Crystal & Symmetry & Case & Theory & Calculated minimum vertical band gap [eV] & experimental value \\
\hline
Cu1 K5 Se3 & P-62m, No. 189 & (0001) plane strained biaxially by +1.5% & DFT-PBE & 0.637 & - \\
Mg1 Pb1 Te4 Zn2 & P-4m2, No. 115 & - & hybrid DFT (HSE06) & 1.990 & - \\
ordered Mg0.5Zn0.5O & R-3m, No. 166 & - & DFT-PBEsol & 2.903 & Mg0.5Zn0.5O (alloy, P63mc): band gap = 4.5 eV (film) \\
Ga1 N4 Sc1 Y2 & R3m, No. 160 & - & DFT-PBEsol & 1.300 & - \\
Ag1 I2 In1 & I4/mcm, No. 140 & - & LDA (VWN) & 0.728 & - \\
Cl6 In1 K3 & Fm-3m, No. 225 & under an applied pressure of 1.5 GPa & DFT-PBEsol & 3.908 & - \\
Hg1 Mg1 O4 Zn2 & P3m1, No. 156 & applied [0001]–[1-100] shear of +2.25% & r2SCAN0 & 1.833 & - \\
Ge1 N4 Si2 & P2_1/m, No. 11 & (001) plane strained biaxially by +0.8% & DFT-PBEsol & 3.397 & - \\
O5 Sn1 W1 & I4mm, No. 107 & under an applied pressure of 3 GPa & rSCAN & 2.978 & - \\
cubic perovskite CsHgF3 & - & (001) plane strained biaxially by -1.2% & HSE06@PBE & 5.096 & - \\
Hf1 S4 Sn1 & Cm, No. 8 & - & DFT-PBEsol & 0.564 & - \\
ferruccite (NaBF4) & - & - & GW (G0W0 from PBEsol) & 12.88 & - \\
ordered Cd0.5Zn0.5S & P3m1, No. 156 & uniaxially strained by +1% along [11-20] & DFT-PBE & 1.274 & - \\
MgSnO2 & Pmc21 & - & DFT-PBE & 1.150 & - \\
MgCd2Zn3Se6 & P31m & +2.4% uniaxial strain along [1-100] & DFT-PBEsol & 1.060 & - \\
As2 In6 P3 Sb1 & P31m, No. 157 & +2% biaxial (0001) strain at constant perpendicular cell length & PBEsol0 & 0.543 & - \\